Calculated properties

Q: What does DFT (r2SCAN) give for Fe2PtNi (Pmm2) (-0.5% biaxial strain in the (010) plane)?
A: The net moment is 1.73 μB/atom.

Q: What does DFT-PBE give for Cu₂GdLaO₄ (C2/m, no. 12)?
A: The net moment is 0.88 μB/atom.

Task: estimate the DFT-PBEsol result for NiTeSe (P3m1) (-1% uniaxial strain along [0001]).
Answer: density of states within about 0.2 eV of the Fermi level 0.480 states/eV per atom, mean Fermi velocity 5.575 10⁵ m/s, energy relative to the unstrained cell 0.489 meV/atom and uniaxial stress, positive in tension -0.762 GPa

Task: estimate the PET-OMat-S (machine-learned potential) result for PbAgNiFe (P4mm, no. 99).
Answer: energy of formation 0.43 eV/atom

Q: What does DFT-PBEsol give for Zn₃SeTe₂ (P3m1, no. 156) (+1% biaxial strain in the (0001) plane)?
A: The hole mass (harmonic mean over directions) is 0.224 m_e, the energy relative to the unstrained cell is 1.563 meV/atom and the mean in-plane stress, positive in tension is 1.066 GPa.

Task: estimate the DFT-PBEsol result for silver(I) metaphosphate (Fd3̄m, no. 227).
Answer: shear modulus (Hill average) 89.76 GPa, Young's modulus (Hill average) 237.6 GPa, elastic constant C11 318.9 GPa, elastic constant C12 177.0 GPa and elastic constant C44 105.1 GPa

Q: What does PET-OMat-S (machine-learned potential) give for Sn₂CdAu (P3̄m1, no. 164)?
A: The elastic constant C44 is 7.08 GPa.

Q: What does DFT-PBE give for Cd₅Mg₃Te₈ (Amm2, no. 38) (Amm2 order with 54% unlike pairs)?
A: The mean electron mass is 0.11 m_e.

Task: estimate the DFT (r2SCAN) result for NiCoFe (P3m1, no. 156) (remark: doubtful: it includes the strain energy of another functional's geometry).
Answer: energy of formation 0.03 eV/atom

Task: estimate the DFT (r2SCAN) result for calcite-type SrCO3 (R-3c).
Answer: volume 14.5 Å³/atom
Experiment gives SrCO3 (Pnma) a volume of 12.76 Å³/atom (diffraction).

Q: What does DFT-PBEsol give for an atomically thin sheet of ReMoSe₄ (+0.5% biaxial strain in its plane)?
A: The work function is 4.34 eV.

Task: estimate the DFT (r2SCAN) result for SnSi₃C₄ (P4̄3m, no. 215) (+1.6% uniaxial strain along [111], other dimensions held).
Answer: mean electron mass 0.49 m_e